DFT results

[SCAN] CsGaF4 (space group I-4m2): volume = 19.4 Å³/atom
[HSE06@PBE] Cd3ZnS4 (space group #215), at the lattice parameters of Cd3ZnSe4: calculated VBM–CBM gap = 1.86 eV
[LDA] AgLiS (space group #63), +2% biaxial strain in (010), no Poisson relaxation: ΔE vs. the undeformed cell = 2.314 meV atom⁻¹, direction-averaged in-plane stress σip (positive for tension) = 1.172 GPa
[r2SCAN] ThReB4 (space group #65), (001) plane strained biaxially by +1%: density of states within about 0.4 eV of the Fermi energy = 0.241 states/eV per atom, ΔE vs. the undeformed cell = 3.635 meV atom⁻¹, direction-averaged in-plane stress σip (positive for tension) = 5.092 GPa
[PBEsol] CuCrTiTe4 (space group #46): density of states within about 0.4 eV of the Fermi energy = 0.407 states/eV per atom, spin polarization near the Fermi level = 17.62 %, maximum local spin moment = 2.695 μ_B
[PBEsol] BiGa2N3 (space group Cm): hole effective mass (harmonic mean over directions) = 1.420 m0
[PBE] ScInN2 (space group #123), at p = 3 GPa: volume = 12.1 Å³/atom
[LDA] 3R-molybdenum(IV) selenide, (0001) plane strained biaxially by -0.5%: calculated smallest direct gap = 1.522 eV [observed: unstrained MoSe2 (P63/mmc): smallest direct gap = 1.57 eV (300 K, A exciton transition energy, exciton binding not added)]
[PBE] Si2CGe (space group R3m), +0.5% biaxial strain in the (0001) plane: perpendicular strain ε⊥ along the (0001) normal = -0.243 %
[SevenNet-l3i5 (machine-learned potential)] AgSn3 (space group #65): wavenumber of the lowest-lying optical phonon at the Brillouin zone centre (negative if imaginary) = -38.33 cm⁻¹
[PBE] InGa3O6 (space group Cm): calculated smallest direct gap = 1.359 eV [observed: In0.5Ga1.5O3 (alloy, monoclinic beta-Ga2O3 type (dominant), C2/m): band gap = 4.55 eV (film)]
[PET-OMat-S+D3(BJ) (machine-learned potential)] In2GaAlAs4 (space group #115): E_f = -0.24 eV atom⁻¹
[SevenNet-0 (machine-learned potential)] Co2AgAl (space group P-6m2): E_f = 0.10 eV atom⁻¹
[revPBE+D3(BJ)] silicon dioxide (space group #74), +1.6% biaxial strain in (100), no Poisson relaxation (remark: doubtful): hole effective mass (harmonic mean over directions) = 2.023 m0
[PBEsol] ZrTa2Nb2N5 (space group I4/mmm): density = 10.92 g/cm^3, avg. NN distance rNN = 2.187 Å, a-axis length = 3.111 Å, c-axis lattice parameter = 22.27 Å, mean Zr-site bond distance (CN = 6) = 2.194 Å
[GW (G0W0 from PBE)] GaAlAsSb (space group #160): calculated smallest direct gap = 0.964 eV
[PET-MAD-S 1.6 (machine-learned potential)] YGa2BN4 (space group #156): volume = 11.7 Å³/atom
[PBE] PdAu3 (space group C2/m), +2.4% biaxial strain in the (100) plane: a-axis length = 9.322 Å, unit cell dimension b = 3.037 Å, c-axis lattice parameter = 10.14 Å, density = 16.46 g/cm^3, avg. NN distance rNN = 2.842 Å, distance from palladium to the closest atom in its first coordination shell = 2.840 Å
[SCAN] half-Heusler titanium nickel stannide, (001) plane strained biaxially by +2.25%: ΔE vs. the undeformed cell = 14.66 meV atom⁻¹, direction-averaged in-plane stress σip (positive for tension) = 5.830 GPa
[PET-OMat-S (machine-learned potential)] Mn2FeCoNi12 (space group I4/mmm): E_f = -0.08 eV atom⁻¹
[PET-OMat-S (machine-learned potential)] Na4SiGeO6 (space group Cm): volume = 13.9 Å³/atom
[r2SCAN] MgB2Ge2 (space group #58): density = 4.093 g/cm^3, avg. NN distance rNN = 2.113 Å, a-axis length = 5.955 Å, unit cell dimension b = 7.420 Å, c-axis lattice parameter = 3.511 Å, mean Ge-site bond distance (CN = 3) = 2.032 Å
[PBEsol] AlSb (space group F-43m): volume = 29.3 Å³/atom [observed: volume = 28.86 Å³/atom (diffraction)]
[LAK] WVSe4 (space group #187), uniaxial ε_[1-100] = -2.25%, ε⊥ = 0: density of states within about 0.2 eV of the Fermi energy = 0.092 states/eV per atom, spin polarization near the Fermi level = -40.42 %, maximum local spin moment = 1.081 μ_B